DFT results

[PET-OMat-S (machine-learned potential)] tetragonal Ti₂Ga₃ (P4/m, no. 83): enthalpy of formation = -0.46 eV atom⁻¹
[vdW-DF-C09] trigonal Ag₅Pb₂O₆ (P-31m, no. 162): volume = 15.3 Å3/atom; vs observed: volume = 15.03 Å³/atom (diffraction)
[PBEsol] orthorhombic TlNbO₄ (Cmmm, no. 65): harmonic average of the effective mass of holes over crystal directions = 2.139 m₀, Voigt–Reuss–Hill shear modulus = 53.07 GPa, Young's modulus (Voigt–Reuss–Hill average) = 142.9 GPa
[r²SCAN] Ga2B2N3As (Pmm2), at 2 GPa: theoretical band gap = 1.52 eV
[PBE+D3(BJ)] Hf₂SSe₂Te, 2D form, on the lattice of Pt2SSe2Te: N(E) within ~0.2 eV of EF = 0.168 states/eV per atom
[r2SCAN+rVV10] orthorhombic Pb₃S₂Te (Cmmm, no. 65): enthalpy of formation = -0.58 eV atom⁻¹
[PBE] tetragonal Sc₂AgCuCl₈ (P-4, no. 81), +4.5% biaxial strain in the (110) plane, other dimensions held: electron effective mass m* = 1.21 m₀
[PBEsol] rhombohedral Ge₂ZrSnO₆ (R3m, no. 160), +1% biaxial strain in the (10-10) plane: volume = 14.0 Å3/atom
[PBE] triclinic Sc₂AlIn₃N₆ (P1, no. 1), at 7.5 GPa: volume = 13.8 Å3/atom
[EAM (force field)] TaW6 (C2/m), -3.6% biaxial strain in the (001) plane: volume = 15.5 Å3/atom
[MACE-MPA-0 (machine-learned potential)] tetragonal Na₂Mn₂AsP (P4mm, no. 99) (remark: not the ground state): elastic modulus C44 = 24.94 GPa
[PBE] orthorhombic hafnium zirconate (Cmmm, no. 65): first-shell Zr bond distance (max.) = 2.122 Å
[PET-OMAD-S (machine-learned potential)] GaAlN2 (P3m1), P3m1 order with 38% unlike pairs: enthalpy of formation = -1.05 eV atom⁻¹
[PBEsol] SnPtTe4, sheet, +1.2% biaxial strain in its plane: strain-induced change in total energy = 2.672 meV/atom, average in-plane stress (tensile positive) = 0.758 N/m
[PET-OMAD-S (machine-learned potential)] Cd7HgSe6Te2 (Amm2): volume = 29.7 Å3/atom
[r2SCAN+rVV10] rhombohedral Mn₂FeTe₃ (R-3c, no. 167): net magnetization = 1.63 μB/atom
[PBE] trigonal Fe₈CoNi₃ (P-3m1, no. 164): N(E) within ~0.4 eV of EF = 1.273 states/eV per atom, spin polarization P close to the Fermi level = -14.61 %, largest local magnetic moment (spin contribution) = 2.448 Bohr magnetons
[PBE] perovskite caesium cadmium fluoride, +2.4% shear strain between [001] and [110]: static dielectric constant = 10.0
[PBE+U] Na3MnO3 (P21/c): a = 6.072 Å, unit cell dimension b = 10.95 Å, length of lattice vector c = 6.020 Å, β (conventional cell) = 92.60 °
[r²SCAN] elemental ruthenium, +1.5% biaxial strain in the (0001) plane: lattice strain perpendicular to the (0001) planes = -0.853 %
[PBE+rVV10L] hexagonal LuNbSe₄ (P-6m2, no. 187), +1% biaxial strain in the (0001) plane: theoretical band gap = 0.00 eV
[PBE] tetragonal MgPb₄SSe₄ (I4mm, no. 107): theoretical lowest direct band-gap energy E_dir = 0.736 eV
[r²SCAN] trigonal zirconium(IV) silicate (P-3m1, no. 164): D_calc = 2.260 g/cm³, ⟨dNN⟩ = 1.744 Å, a = 5.501 Å, length of lattice vector c = 10.28 Å, Zr-site bond length averaged over the 4 nearest neighbours = 1.926 Å; vs observed: ZrSiO4 (zircon, I41/amd): density = 4.65 g/cm³
[PW91] orthorhombic Li₂AgCl₃ (Immm, no. 71), +2.4% biaxial strain in the (100) plane (remark: doubtful): harmonic average of the effective mass of holes over crystal directions = 1.333 m₀